[a learned potential (on structures that it relaxed and DFT didn't)] NaCuNb2S4 in P2/m, ion: Na, by: vacancy, directions: 1: ML-potential V_Na hopping barrier E_mig for the easiest percolating pathway = 0.73 eV
[HSE06] K3AgTe5 in P2/m: calculated electronic band gap = 0.00 eV
[HSE06] RbZrAsS in R3m: calculated electronic band gap = 0.89 eV
[r²SCAN+rVV10] LiAg2PS4 in I-42m: enthalpy of formation = -0.50 eV/atom
[HSE06] Cs2AgBiCl6 double perovskite in Fm-3m: calculated min. direct gap = 3.85 eV
[r2SCAN] c-Zr3N4: volume = 11.1 Å³/atom; vs lab value: volume = 10.94 Å³/atom (diffraction)
[r2SCAN] GdYCu2Te4 in Cccm: magnetization M = 0.00 Bohr magnetons per atom
[r2SCAN] GdIrP in I41md: magnetization M = 2.37 Bohr magnetons per atom
[r2SCAN] Na3InP2 in I-42d: volume = 23.1 Å³/atom; vs lab value: Na3InP2 (P21/c): volume = 22.15 Å³/atom (diffraction)
[r2SCAN] ErCl3 in Pnma: enthalpy of formation = -2.57 eV/atom; vs lab value: ErCl3 (C2/m): formation enthalpy = -231.8 kcal/mol (298 K, solution calorimetry)
[r2SCAN] EuB3O6 in R3: incompressibility = 162 GPa
[r2SCAN] UMnB4 in Cmmm (remark: the crystal is unstable): energy liberated by reaction with solid H2O = 2.66 eV per molecule
[r2SCAN] Ni5Sb in P-62m: volume = 11.8 Å³/atom
[r²SCAN+U] Ba2Co2O5 in C2/c: maximum local magnetic moment = 2.63 μB, volume magnetization μ0M = 0.00 T, energy of the lowest non-ferromagnetic order relative to the ferromagnetic state = -171 meV per magnetic atom
[HSE06] Fe3(PO4)2 in P21/c: enthalpy of formation = -2.12 eV/atom
[r2SCAN] CoNi3N in Pm-3m: crystallographic density Dx = 8.09 g cm⁻³, energy relative to the most stable decomposition products = 95 meV per atom, atomization energy per atom = 4.61 eV/atom, total density of states (TDOS) at EF = 0.97 per eV per atom